Simulation summary

compound, space group, measured, theory, computed band gap [eV]
Zn4B6O13, #217, "band gap = 5.82 eV (powder, absorption spectroscopy)", HSE06, 5.5